First-principles data

With MACE-MPA-0 (machine-learned potential), we obtain for orthorhombic FeCoNi (Amm2, #38) ((001) biaxial strain, ε = +1.5%) a volume of 11.6 Å³ per atom. Calculations on hcp Ru (P63/mmc) (+1.5% biaxial strain in the (0001) plane) with EAM (force field) yield a volume of 14.1 Å³ per atom. Measurements on unstrained Ru (P63/mmc) find a volume of 13.55 Å³/atom (diffraction). With PBE, we obtain for rhombohedral Cd$_2$SbCl (R-3m, #166) a volume of 27.8 Å³ per atom. With PBE, we obtain for tetragonal Ba$_2$TiSnO$_6$ (P4/mmm, #123) (uniaxial strain ε = -1.2% along [001]) a volume of 13.7 Å³ per atom.